SiSn [#187], -2.4% equibiaxial strain in (0001) by DFT (LDA) => energy relative to the unstrained structure 15.38 meV per atom, direction-averaged in-plane stress σ$_{ip}$ (positive for tension) -4.018 GPa
ZnTe [F-43m], -0.8% biaxial strain in the (001) plane by Stillinger-Weber (force field) => softest optical mode frequency at q = 0 (negative if unstable) 280.1 cm^-1
ullmannite-type PdSbS [P213] by DFT (LDA) => mean atomic volume 19.0 A^3/atom
zinc-blende ZnSe, at 1 GPa by AM05 => mean atomic volume 22.1 A^3/atom [lab value: ZnSe (F-43m) at ambient pressure: volume = 22.55 Å³/atom (diffraction)]
HfTiGe [#160] by PET-OMat-S (machine-learned potential) => softest optical mode frequency at q = 0 (negative if unstable) 153.5 cm^-1
TiSi2C3 [P3m1], +0.75% biaxial strain in the (0001) plane by DFT-PBEsol => ε$_⊥$ (normal to the (0001) plane) -0.331 %
ScAlN$_2$ [#166], -1.6% equibiaxial strain in (0001) by SevenNet-l3i5 (machine-learned potential) => energy relative to the unstrained structure 7.768 meV per atom, direction-averaged in-plane stress σ$_{ip}$ (positive for tension) -8.012 GPa
Al$_2$GaN$_3$ [#71] by WC => calculated E$_g$^dir 2.814 eV [lab value: Al2GaN3 (alloy, P63mc): band gap = 4.87 eV (film, optical transmittance and reflectance)]
Ti [P6/mmm], at 12 GPa by PET-OMat-S (machine-learned potential) => softest optical mode frequency at q = 0 (negative if unstable) 125.1 cm^-1
wurtzite ZnS [P63mc], at 5 GPa by GW (G₀W₀@PBE) => calculated E$_g$^dir 3.712 eV [lab value: ZnS (2H, P63mc) at ambient pressure: band gap = 3.91 eV (2 K, gap at Gamma)]
stishovite (silica), +2% strain along the [110] axis, no transverse cell relaxation by non-SCC DFTB (tight binding) => energy relative to the unstrained structure 6.217 meV per atom, uniaxial stress σ (positive in tension) 12.88 GPa
Zn$_2$SSe [#115], -2% equibiaxial strain in (001) by Stillinger-Weber (force field) => mean atomic volume 21.1 A^3/atom